Calculations on chalcopyrite BeSiN2 (space group I-42d) (+1.6% uniaxial strain along [001]) with GW (G₀W₀@PBE) yield a calculated band-gap energy of 5.06 eV.

With DFT (r2SCAN), we obtain for YScN2 (space group I4_1/amd) a volume per atom of 13.1 Å^3/atom.

Calculations on YGa2AlO6 (space group R3) with DFT-PBE yield a heat of formation of -2.49 eV per atom.

With MACE-MPA-0 (machine-learned potential), we obtain for Heusler MnNi2Sn (+2% [110] uniaxial strain) a total energy per atom referenced to zero strain of 1.790 meV per atom and a uniaxial normal stress (compression negative) of 2.194 GPa.

With PET-MAD-S 1.6+D3(BJ) (machine-learned potential), we obtain for ScAl3B2N6 (space group P1) a volume per atom of 9.1 Å^3/atom.

With SevenNet-0 (machine-learned potential), we obtain for In3PSb2 (space group I4/mmm) a min. optical phonon freq. at Γ (imag. as negative) of -94.77 cm⁻¹.

Calculations on aluminum antimonide with PET-MAD-S 1.6 (machine-learned potential) yield a volume per atom of 29.6 Å^3/atom. Experiment gives it a volume of 28.86 Å³/atom (diffraction).

With BLYP, we obtain for a sheet of ReSnS4 a work function φ of 5.36 eV.

Calculations on Ta2WMoS8 (space group Pmm2) with PBE+D3(BJ) yield a heat of formation of -1.06 eV per atom.

Calculations on potassium tetrachloropalladate(II) (space group P4/mmm) (biaxial ε_∥ = +3.6%, (100) plane) with DFT-PBEsol yield an average electron effective mass of 1.04 m_e.

Calculations on Mn10PdAg3 (space group P63/mmc) with DFT-PBE yield a cell parameter a of 7.900 Å and a unit cell dimension c of 8.576 Å.

Calculations on KBiHf2O6 (space group Fm-3m) with DFT-PBEsol yield an E − E(Amm2) of 152.2 meV per atom.